Calculated properties

- TeO2 in Fdd2: hybrid DFT (HSE06) calculated direct gap Eg^dir 5.25 eV, calculated Eg^SOC 4.46 eV, D_calc 5.39 g/cc, E_hull (compound itself excluded from the hull) 28 meV per atom [measured: TeO2 (P41212): density 5.9 g/cm³; TeO2 (alpha-TeO2 (paratellurite), P41212): smallest direct gap 3.79 eV (powder, diffuse reflectance spectroscopy); TeO2 (amorphous): optical gap 3.44 eV]
- orthorhombic ScOF in Pmmn, orthorhombic: hybrid DFT (HSE06) calculated direct gap Eg^dir 6.54 eV
- monoclinic CsBiSb in C2/m, monoclinic: r2SCAN+rVV10 calculated direct gap Eg^dir 0.79 eV
- triclinic CaH₄P₂O₈ in P1̄, triclinic: PBE0 calculated direct gap Eg^dir 8.56 eV, D_calc 2.51 g/cc [measured: density 2.58 g/cm³ (triclinic)]